Calculated properties

With PET-OMat-S+D3(BJ) (machine-learned potential), we obtain for Ga2TeSe in #156 ((0001)-plane biaxial strain: +1.6%) a cell volume per atom of 27.7 Å³/atom. Experimentally, unstrained PbSe (Fm-3m) has a volume of 28.71 Å³/atom (diffraction). With DFT-PBEsol, we obtain for rock-salt PbSe in #225 ((001)-plane biaxial strain: +2%) a cell volume per atom of 30.1 Å³/atom. With DFT-PBE, we obtain for MnSiCO in Cm a cell volume per atom of 11.3 Å³/atom. Calculations on TaRuO4 in Cmmm with DFT-PBEsol yield a cell volume per atom of 11.1 Å³/atom. With DFT (LDA), we obtain for AgAl in R-3m (+2.4% biaxial strain in the (0001) plane) a cell volume per atom of 16.3 Å³/atom. With DFT-PBE, we obtain for Sn3Si5 (tin silicide) in #160 a cell volume per atom of 25.9 Å³/atom. Calculations on CoNi4Si10 (cobalt nickel silicide) in #166 (+1.5% uniaxial strain parallel to [0001]) with DFT (LDA) yield a cell volume per atom of 12.8 Å³/atom. Calculations on WTaS2Se2 in #187 ((0001)-plane biaxial strain: -1.5%) with r2SCAN+D3(BJ) yield a cell volume per atom of 19.5 Å³/atom. Calculations on Fe2Mo intermetallic in #194 (+1% uniaxial strain parallel to [11-20]) with EAM (force field) yield a cell volume per atom of 13.2 Å³/atom. In experiments on unstrained Cr2CdS4 (Fd-3m), the volume is 19.05 Å³/atom (diffraction). With DFT-r2SCAN, we obtain for spinel Cr2CdS4 in #227 ((001)-plane biaxial strain: -1%) a cell volume per atom of 19.3 Å³/atom. In the lab, ZrP2 (Pnma) shows a volume of 16.69 Å³/atom (diffraction). Calculations on ZrP2 (zirconium phosphide) in #191 with DFT-PBEsol yield a cell volume per atom of 15.9 Å³/atom. With DFT-PBE, we obtain for Nd4MnCd intermetallic in #216 a cell volume per atom of 29.0 Å³/atom. Measurements on PaIr3 (Pm-3m) find a volume of 16.57 Å³/atom (diffraction). With PET-MAD-S 1.6 (machine-learned potential), we obtain for PaIr3 intermetallic in #221 a cell volume per atom of 17.0 Å³/atom. With PBE+D3, we obtain for AlIn2P2Sb in #44 a cell volume per atom of 26.9 Å³/atom. Calculations on Ta3SnO6 (tantalum tin oxide) in #193 with MACE-MPA-0 (machine-learned potential) yield a cell volume per atom of 14.5 Å³/atom. With DFT-PBEsol, we obtain for Hf3InN4 (hafnium indium nitride) in #221 a cell volume per atom of 11.8 Å³/atom.